DFT results

Q: What does CAM-B3LYP give for SrAl2Ga2S7 (P-1)?
A: The calculated band gap is 6.24 eV.

Q: What does MS0 give for Ti3Te (Pm-3m)?
A: The calculated band gap is 0.00 eV.

Q: What does optPBE-vdW give for HfPdGeSi (Pmn21)?
A: The average volume per atom is 17.9 Å³/atom.

Q: What does rev-vdW-DF2 give for BaAg2Pb2 (I4/mmm)?
A: The formation enthalpy is -0.24 eV/atom.

Task: estimate the GFN1-xTB (tight binding) result for α-Ti (P6₃/mmc, hexagonal) (ε_[1-100] = -0.8%, uniaxial).
Answer: average volume per atom 18.2 Å³/atom
As measured, unstrained Ti (P63/mmc) has a volume of 17.66 Å³/atom (diffraction).

Task: estimate the HISS result for MnFe2Co3 (P4/mmm) (-2.4% biaxial strain in the (110) plane).
Answer: average volume per atom 11.6 Å³/atom

Task: estimate the optB88-vdW result for Si₂Te (Cmcm, orthorhombic).
Answer: average volume per atom 26.3 Å³/atom

Task: estimate the r2SCAN result for NbTaSnO₆ (Cm, monoclinic) (-1% equibiaxial strain in (001)).
Answer: calculated smallest direct gap 2.952 eV

Task: estimate the PBEsol result for Sn₄Rh₄CaSr (Cmmm, orthorhombic).
Answer: electronic DOS in a window of about ±0.4 eV centered on the Fermi energy 0.448 states/eV per atom, G_VRH 36.55 GPa, polycrystalline Young's modulus (Hill) 96.66 GPa, ω_max(Γ) of the simulation cell 233.5 cm⁻¹, ΔH_mix relative to SrRh₂Sn₂ (I4/mmm) and CaRh₂Sn₂ (I4/mmm) 1.297 meV/atom and ν_H 0.322

Q: What does r2SCAN+D3(BJ) give for SiGeSe4O12 (P-1)?
A: The average electronic part of the relative permittivity is 3.340 and the mean long-wavelength refractive index is 1.828.

Q: What does r2SCAN give for AlIn₂ScN₄ (Cmmm, orthorhombic) (ε_[001] = -1%, uniaxial)?
A: The maximum distance from N to its first-shell neighbors is 2.387 angstrom and the strain averaged over the two transverse directions is 0.225 %.

Q: What does r2SCAN give for ScIn₂AsS₃ (Cm, monoclinic)?
A: The formation enthalpy is -0.97 eV/atom.

Task: estimate the r2SCAN result for TaNbSi3C5 (P3m1) (at 3 GPa).
Answer: average volume per atom 11.8 Å³/atom

Q: What does r2SCAN give for Nb2AsP (Pc)?
A: The average volume per atom is 16.8 Å³/atom.

Q: What does PET-OMat-S (machine-learned potential) give for InMoCa₂N (P4/mmm, tetragonal)?
A: The incompressibility is 74 GPa.

Task: estimate the v2-sregTM result for scheelite-type BaWO4 (I41/a) (+1% biaxial strain in the (001) plane).
Answer: calculated band gap 4.92 eV

Q: What does WC give for AuRu (P-3m1, trigonal)?
A: The electronic DOS in a window of about ±0.2 eV centered on the Fermi energy is 0.779 states/eV per atom and the average Fermi velocity is 4.712 10⁵ m/s.

Task: estimate the HSE06 result for Pt₅Fe (Cmmm, orthorhombic).
Answer: formation enthalpy -0.36 eV/atom

Q: What does r2SCAN give for HfCdZn (P4/nmm)?
A: The density ρ is 10.38 g/cm^3, the mean nearest-neighbour distance is 2.874 angstrom, the length of lattice vector a is 3.074 angstrom, the cell length c is 12.06 angstrom and the mean bond length between the Cd site and its 14 nearest neighbours is 3.140 angstrom.

Task: estimate the SevenNet-l3i5+D3(BJ) (machine-learned potential) result for ScSeCl (Pmmn, orthorhombic).
Answer: average volume per atom 24.2 Å³/atom

Q: What does PET-OMAD-S (machine-learned potential) give for 4H-SiC (P63mc) (at 7.5 GPa) (remark: without LO-TO splitting)?
A: The highest-frequency Γ mode without LO–TO splitting is 932 cm⁻¹.
When SiC (3-layer polytype, F-43m) at ambient pressure is measured, the highest zone-centre phonon is 795 cm⁻¹ (Raman).

Q: What does LDA give for Ga₂Sc₆C (Fm-3m, cubic) (at the lattice parameters of Sc₆Ga₂O) (remark: doubtful: the average over energy may be far from the value at the Fermi level itself, and can even change the other way)?
A: The electronic DOS in a window of about ±0.2 eV centered on the Fermi energy is 0.695 states/eV per atom.

Q: What does PBEsol give for CsLiZnF6 (P312) (remark: without LO-TO splitting)?
A: The highest-frequency Γ mode without LO–TO splitting is 458 cm⁻¹.

Q: What does HSEsol give for Cu₂Mo (Cmcm, orthorhombic) (at the lattice parameters of TiCu₂)?
A: The electronic DOS in a window of about ±0.4 eV centered on the Fermi energy is 0.580 states/eV per atom.